Simulation summary

## MgNiSiO4 [Imma]
r2SCAN+U results
density: 4.35 g/cm³
energy above competing phases: 27 meV/atom

## GaAl3O6 [Cm]
HSE06 hybrid DFT results
computed least direct gap: 5.88 eV
observed: GaAl3O6 (alloy, R-3c): band gap 7.88 eV (film, XPS energy-loss onset)

## Li2LuBiTe4 [P2/m]
r2SCAN+rVV10 results
formation energy: -1.02 eV per atom

## K2Gd4MgHf2O12 [C2/c]
r2SCAN meta-GGA results
remark: the magnetic order is undecided
largest atomic moment: 6.82 μB
magnetisation: 0.00 T
lead of parallel spins over the best other order: -2 meV per magnetic atom

## LiCrHfS4 [Imma]
r2SCAN meta-GGA results
bulk modulus: 64 GPa

## Li2MgCl4 [Fd-3m]
HSE06 hybrid DFT results
computed band gap: 6.88 eV

## CaCoSi2O6 pyroxene, neutral O vacancy defect (Vac_O)
r2SCAN+U results
change of the net moment by a vacancy: 0.00 μB

## La2CoCuGe2N2 [P-4m2], (111) surface plane
r2SCAN meta-GGA results
remark: on (111), nearest to La and N
energy of NH3's fragments side by side in r2SCAN: -0.55 eV

## Zr2BS [P63/mmc]
r2SCAN meta-GGA results
formation energy: -1.38 eV per atom

## SnGe4 [I41/a], (121) surface plane
r2SCAN+rVV10 results
surface energy: 1.16 J/m²

## MgPdCd2 [P4/mmm]
DFT (PBEsol) results
volume: 17.8 Å³ per atom

## Cs3Li2GeAsP2 [C222]
rev-vdW-DF2 results
magnetic moment: 0.00 μB per atom

## Ge3W2MoO12 [C2/m]
HSE06 hybrid DFT results
computed band gap with spin-orbit coupling: 0.94 eV

## (NH4)2Cd(NH3)2(C2O4)Cl2 [P-1]
HSE06 hybrid DFT results
computed least direct gap: 5.01 eV
computed band gap with spin-orbit coupling: 4.98 eV

## HfZn [Pm-3m], (110) surface plane
DFT (PBEsol) results
surface energy: 2.00 J/m²

## CdZnTe2 [Pna21]
HSE06 hybrid DFT results
computed least direct gap: 1.92 eV
computed band gap with spin-orbit coupling: 1.62 eV